Zn6Te5Se [P31m] was studied in MACE-MPA-0 (machine-learned potential), where its volume equals 28.8 A^3/atom.

WS2 [P63/mmc] (under uniaxial strain of +1.5% in the [1-100] direction) was studied in PET-OMat-S+D3(BJ) (machine-learned potential), where its volume equals 17.8 A^3/atom. Experimentally, unstrained WS2 (P63/mmc) has a volume of 17.68 Å³/atom (diffraction).

CrBaNaF6 [P-31c] was studied in PBE+U, where its volume equals 16.8 A^3/atom.

Within GGA-PBEsol, HgCdSSe [R3m] (under uniaxial strain of -1.5% in the [0001] direction) is found to have a volume of 26.7 A^3/atom.

gray antimony (Sb) (under uniaxial strain of +2.4% in the [0001] direction) was studied in PET-OMat-S (machine-learned potential), where its volume equals 32.4 A^3/atom. Experimentally, unstrained Sb (R-3m) has a volume of 30.14 Å³/atom (diffraction).

Within PET-OMat-S (machine-learned potential), Ta3CN2 [Amm2] (-3.6% biaxial strain in the (001) plane) is found to have a volume of 11.2 A^3/atom.

ZrSi4Ge5 [I-4m2] was studied in GGA-PBE, where its volume equals 23.4 A^3/atom.

Within r²SCAN+SOC, ThSi [Pm-3m] is found to have a volume of 24.0 A^3/atom. As measured, ThSi (Pnma) has a volume of 24.08 Å³/atom (diffraction).

wurtzite InSb (+0.5% isotropic strain within the (11-20) plane) was studied in MACE-MPA-0 (machine-learned potential), where its volume equals 36.3 A^3/atom. As measured, unstrained InSb (F-43m) has a volume of 33.98 Å³/atom (diffraction).

TaVSi2 [Pmmm] was studied in PET-OMAD-S (machine-learned potential), where its volume equals 14.1 A^3/atom.

SiGa [I-4m2] was studied in GGA-PBEsol, where its volume equals 16.5 A^3/atom.

Within PET-OMat-S (machine-learned potential), IrPtNi6Si8 [Pm] (+1.2% biaxial strain in the (001) plane) is found to have a volume of 13.0 A^3/atom.